ordered Hg₀.₂₅Zn₀.₇₅Te [No. 25] was studied in HSE06, where its atomic volume equals 30.4 Å³/atom.

MgMnBi₂S₄Br₂ [No. 12] was studied in PBEsol (remark: not the ground state), where its atomic volume equals 22.8 Å³/atom.

Zr₃Ni₂Si₄ [No. 12] was studied in PBEsol, where its atomic volume equals 15.1 Å³/atom.

lithium tetraselenophosphate (Li₃PSe₄) [No. 121] was studied in PBEsol, where its atomic volume equals 22.5 Å³/atom.

BaMg₅Ni₂ [No. 12] was studied in PET-OMat-S (machine-learned potential), where its atomic volume equals 22.7 Å³/atom.

Within MEAM (force field), manganese (Mn) [No. 191] is found to have an atomic volume of 12.6 Å³/atom. Experiment gives Mn (I-43m) a volume of 12.21 Å³/atom (298 K, diffraction).

Within HISS, In8Bi4Se3S [C222] is found to have an atomic volume of 27.1 Å³/atom.

BaCdS2O8 [P-1] was studied in PBEsol, where its atomic volume equals 13.4 Å³/atom.

ordered Sc₂Te₁.₅Se₁.₅ [No. 5] was studied in r2SCAN, where its atomic volume equals 27.4 Å³/atom.

Within r2SCAN, ordered MgMo₀.₂₅W₀.₇₅N₂ [No. 44] is found to have an atomic volume of 9.7 Å³/atom.

NpN [Fm-3m] was studied in PET-OMat-S (machine-learned potential), where its atomic volume equals 14.3 Å³/atom.

ordered InTe₀.₂₅S₀.₇₅ [No. 42] was studied in r2SCAN, where its atomic volume equals 28.1 Å³/atom.

Y₂SnC [No. 194] was studied in PBEsol, where its atomic volume equals 21.8 Å³/atom.

Within r2SCAN, Ir₃Ru [No. 69] is found to have an atomic volume of 14.1 Å³/atom.

K₃ScF₆ [No. 12] was studied in PET-MAD-S 1.6 (machine-learned potential), where its atomic volume equals 17.3 Å³/atom.

pyrochlore Lu2Zr2O7 [Fd-3m] was studied in PBEsol, where its atomic volume equals 12.6 Å³/atom.

Within HSE06, SmRh [Pm-3m] is found to have an atomic volume of 21.8 Å³/atom. In the lab, SmRh (Pm-3m) shows a volume of 20.82 Å³/atom (diffraction).

chalcopyrite copper aluminum disulfide was studied in r2SCAN, where its atomic volume equals 18.3 Å³/atom. Experimentally, CuAlS2 (I-42d) has a volume of 18.57 Å³/atom (diffraction).

Within MACE-MPA-0 (machine-learned potential), Sr₄Ni₄SbAs₃N₂ [No. 1] is found to have an atomic volume of 19.9 Å³/atom.

Within r2SCAN, Fe₆Co₂Pt [No. 71] is found to have an atomic volume of 12.2 Å³/atom.

Ba₂Mg₂PbGe [No. 74] was studied in HSE12, where its atomic volume equals 31.6 Å³/atom.

Y₄Zn₃Al [No. 166] was studied in r2SCAN, where its atomic volume equals 22.9 Å³/atom.

CoNi₅ [No. 65] was studied in EAM (force field), where its atomic volume equals 11.4 Å³/atom.

Within SCAN+rVV10, Bi₂Te₂S [No. 12] is found to have an atomic volume of 31.5 Å³/atom. Experimentally, Bi2Te2S (R-3m) has a volume of 32.29 Å³/atom (diffraction).